Calculated properties

- LiInSi2O6 [Pmm2, #25]: MACE-MPA-0 (machine-learned potential) (remark: without LO-TO splitting) highest phonon wavenumber at q = 0 (without LO–TO splitting) 875 cm^-1
- HfSnSi2O8 [P2, #3]: DFT (PBE) (remark: without LO-TO splitting) highest phonon wavenumber at q = 0 (without LO–TO splitting) 884 cm^-1
- cadmium fluoride (CdF2), ultrathin sheet: RPBE (remark: without LO-TO splitting) highest phonon wavenumber at q = 0 (without LO–TO splitting) 317 cm^-1
- SnSiC2 [P3m1, #156]: DFT (PBEsol) (remark: without LO-TO splitting) highest phonon wavenumber at q = 0 (without LO–TO splitting) 840 cm^-1
- zinc-blende GaN [F-43m]: r2SCAN+D4 (remark: without LO-TO splitting) highest phonon wavenumber at q = 0 (without LO–TO splitting) 554 cm^-1 [experiment: highest zone-centre phonon 552 cm⁻¹]
- MgZnTi2O6 [C2/c]: rigid-ion Morse (force field) (remark: doubtful: it relaxed to a cell whose proportions differ from the given one's by over 8%; without LO-TO splitting) highest phonon wavenumber at q = 0 (without LO–TO splitting) 932 cm^-1
- GaVO4 [P-421m]: DFT (PBEsol) (remark: without LO-TO splitting) highest phonon wavenumber at q = 0 (without LO–TO splitting) 846 cm^-1
- lead zirconate (PbZrO3) [Amm2, #38], at a pressure of 3 GPa: PET-OMat-S (machine-learned potential) (remark: without LO-TO splitting) highest phonon wavenumber at q = 0 (without LO–TO splitting) 555 cm^-1